Formula	Symmetry	System	Functional	Remark	Result	experiment
Ge<sub>9</sub>C	#160	-1.6% uniaxial strain along [0001]	DFT-PBEsol	without LO-TO splitting	top zone-centre optical mode 631 1/cm	-
monoclinic WZnO<sub>4</sub>	-	-1% uniaxial strain along [010]	r2SCAN+SOC	-	V/N 10.9 Å3/atom	unstrained WZnO4 (P2/c): volume = 11.03 Å³/atom (diffraction)
rock salt CaO	-	-2% biaxial strain in the (111) plane	PET-OMAD-S (machine-learned potential)	-	V/N 13.1 Å3/atom	unstrained CaO (Fm-3m): volume = 13.97 Å³/atom (293 K, diffraction)
Al<sub>4</sub>Ru	#187	on the lattice of AgAl4	WC	-	density of states within about 0.2 eV of the Fermi energy 0.530 states/eV per atom	-